Computed values

compound & symmetry & system & method & remark & result & observed \\
\hline
triclinic Ga4Se3S5 & #1 & - & DFT-r2SCAN & - & lowest Γ-point phonon frequency excluding acoustic modes (imaginary reported as negative) 52.94 cm⁻¹; ⟨ε_∞⟩ 6.257; directionally averaged long-wavelength refractive index 2.502 & - \\
trigonal Al3In3PAs5 & #156 & - & MS-PBEl & - & average volume per atom 25.6 Å³ per atom & - \\
orthorhombic GaCuSSe & #24 & - & Hartree-Fock & - & maximum zone-centre phonon frequency ω_max of the modelled cell 361.1 cm⁻¹ & - \\
tetragonal lithium aluminum disulfide & #115 & - & DFT-r2SCAN & doubtful & conduction-band effective mass 0.48 m0 & - \\
tetragonal Pd2PtZr & #123 & - & mBEEF & - & density of states N(E) averaged over approximately E_F ± 0.2 eV 0.214 states/eV per atom; mean carrier speed at the Fermi energy 3.438 10⁵ m/s & - \\
orthorhombic AlPd2La & #59 & - & r²SCAN+rVV10 & doubtful & density of states N(E) averaged over approximately E_F ± 0.2 eV 0.478 states/eV per atom & - \\
monoclinic WMo3O12 & #8 & - & DFT-HSE06 & - & calculated direct band gap 2.389 eV & - \\
hexagonal TiNb4CN4 & #187 & - & DFT-r2SCAN & - & density of states N(E) averaged over approximately E_F ± 0.2 eV 0.446 states/eV per atom & - \\
CaCuAl & P4/nmm & on the lattice of CaPtAl & DFT-PBEsol & - & phonon resistivity ρ_ph perpendicular to c at room temperature 8.478 μΩ·cm; c-axis resistivity due to electron-phonon scattering at room temperature 38.82 μΩ·cm; λ 0.328; electron mean free path at room temperature 10.61 nm & - \\
monoclinic TiCrNaS4 & #8 & at 2.5 GPa & DFT-HSE06 & - & calculated energy gap 1.05 eV & - \\
YNbS4 & P2/c & on the lattice of LaNbS4 & DFT-r2SCAN & without LO-TO splitting & maximum zone-center phonon frequency (no LO-TO splitting) 395 cm⁻¹ & - \\
orthorhombic PtTa & #63 & +1.5% biaxial strain in the (010) plane & optB86b-vdW & - & density of states N(E) averaged over approximately E_F ± 0.2 eV 0.850 states/eV per atom; mean carrier speed at the Fermi energy 3.289 10⁵ m/s & - \\
Bi2O2Se & Immm & - & DFT (LDA) & - & direction-averaged hole mass m_h (harmonic mean) 0.730 m0 & Bi2O2Se (I4/mmm): hole mass = 0.3 m_e (single crystal, transverse, ARPES) \\
trigonal Cu2InYO4 & #164 & 1 + 1 superlattice & DFT-PBEsol & - & Debye temperature from elastic constants 338.9 K & - \\
tetragonal hafnium germanate & #141 & - & DFT-PBEsol & doubtful: two programs disagree under PBEsol & signed birefringence (n_ε − n_ω) 0.125 & - \\
monoclinic TiHf3O8 & #12 & - & DFT-r2SCAN & - & average volume per atom 12.0 Å³ per atom & - \\